DFT results

| Compound | Symmetry | Case | measured | Method | Remark | Result |
|---|---|---|---|---|---|---|
| Ba₃SrTa₂O₉ | #194 | (10-10) surface plane | - | DFT (r2SCAN) | - | surface energy 0.92 J/m² |
| CsCl-type LaTl | #221 | (221) surface plane | - | r²SCAN+rVV10 | - | surface energy 0.99 J/m² |
| MgCd₃Se₄ | #215 | - | - | r²SCAN+rVV10 | - | shallow-donor binding energy in the hydrogenic effective-mass approximation 25.4 meV; effective Bohr radius of a hydrogenic donor 32.0 Å; static relative permittivity ε_r screening a point charge 8.8 |
| Zr₂AlN MAX phase | - | (21-30) surface plane | - | r²SCAN+rVV10 | - | work function Φ 3.16 eV |
| LaFe3(BO3)4 | R32 | - | - | r²SCAN+U | - | largest atom-resolved magnetic moment 4.03 μB; saturation magnetization 0.00 T; ferromagnetic stabilization energy relative to the lowest competing magnetic order -18 meV per magnetic atom |
| TiGeSi | #15 | (130) surface plane, slab: large | - | DFT (r2SCAN) | - | E_ad of H using r²SCAN -0.25 eV; E_ad of N using r²SCAN -1.27 eV; E_ads(H) − E_ads(N) (r2SCAN) 1.019 eV |
| WFeB | Pnma | - | ordered moment 0.8 μB (for Fe, 8 K, neutron powder diffraction) | DFT (r2SCAN) | - | largest atom-resolved magnetic moment 2.00 μB; saturation magnetization 0.00 T; spin polarization ratio at the Fermi energy (absolute value) 0.00 %; ferromagnetic stabilization energy relative to the lowest competing magnetic order -65 meV per magnetic atom |
| Hf₁₁N₁₂ | #2 | (1-20) surface plane | - | DFT (r2SCAN) | - | work function Φ 2.46 eV |
| B-type Dy₂O₃ | - | - | Dy2O3 (Ia-3): band gap 4.9 eV | hybrid DFT (HSE06) | 4f levels left out | calculated band gap 5.56 eV |
| ZrNi₄Pd | #216 | (331) surface plane | - | DFT (r2SCAN) | - | surface energy 2.44 J/m² |
| Zr₅InPb₃ | #193 | (10-10) surface plane | - | DFT (r2SCAN) | - | surface energy 1.24 J/m² |
| ScInIrO₆ | #150 | - | - | DFT (r2SCAN) | - | net magnetization 0.00 μ_B/atom |